Simulation summary

With HSE06, we obtain for MgAuCuSn in F-43m (remark: without LO-TO splitting) a highest optical phonon frequency at Γ of 202 cm-1.

Calculations on PbZn3Se3Te in R3m with PBEsol (remark: without LO-TO splitting) yield a highest optical phonon frequency at Γ of 216 cm-1.

Calculations on Ti3Se2 in I4/mmm with r2SCAN+rVV10 (remark: without LO-TO splitting) yield a highest optical phonon frequency at Γ of 332 cm-1.

Calculations on Fr2MoOI5 in I4mm with r2SCAN (remark: not the ground state; without LO-TO splitting) yield a highest optical phonon frequency at Γ of 984 cm-1.

Calculations on Rb2WOCl5 in I4mm (+1.5% [001] uniaxial strain, lateral dimensions fixed) with PBEsol (remark: without LO-TO splitting) yield a highest optical phonon frequency at Γ of 949 cm-1.

Calculations on Au3Ag2 in C2/m (+2.4% biaxial strain in the (001) plane, other dimensions held) with EAM (force field) (remark: without LO-TO splitting) yield a highest optical phonon frequency at Γ of 137 cm-1.

Calculations on zinc-blende ZnSe in F-43m with LDA (remark: without LO-TO splitting) yield a highest optical phonon frequency at Γ of 219 cm-1. In experiments on it, the highest zone-centre phonon is 205 cm⁻¹ (zinc blende, powder, 300 K, Raman scattering).

Calculations on In5AlAs3Sb3 in P3m1 with PET-MAD-S 1.6 (machine-learned potential) (remark: without LO-TO splitting) yield a highest optical phonon frequency at Γ of 345 cm-1.